Formula  Space group  Case  Functional  Remark  Result  observed
AgAlTe2  I-42d  -  PBE  -  crystallographic density Dx 5.152 g/cc; mean nearest-neighbour distance 2.699 Å; unit-cell edge length a 6.409 Å; lattice parameter c 12.24 Å; mean distance between the tellurium site and the 4 closest atoms 2.736 Å  a = 6.296, c = 11.83 Å (diffraction)
monoclinic ordered Cd0.75Zn0.25Te  #8  (001) plane strained biaxially by +1.5%  HSE06@PBE  -  calculated smallest direct gap 1.338 eV  -
monoclinic HfPtSe2Te2  #6  -  PBE+D3(BJ)  doubtful  ρ × λ (directional average) 57.69 10⁻¹⁶ Ω m²  -
LaYSc2O6  I-42m  -  LDA  -  calculated energy band gap 3.22 eV  -
monoclinic ordered W0.25Mo0.75N  #10  -  PBE  -  DOS near EF (about ±0.2 eV) 0.446 states/eV per atom  -
monoclinic AlO6Sc3  #8  -  PBE  -  electron band mass 1.61 mₑ  -
wurtzite CdS  -  P = 3 GPa  PBE  -  lowest ω_opt(Γ) (< 0 if imaginary) 40.41 cm^-1  -
HfSnO4  Cmmm  at 7.5 GPa  PBE0@PBE  -  calculated energy band gap 5.21 eV  -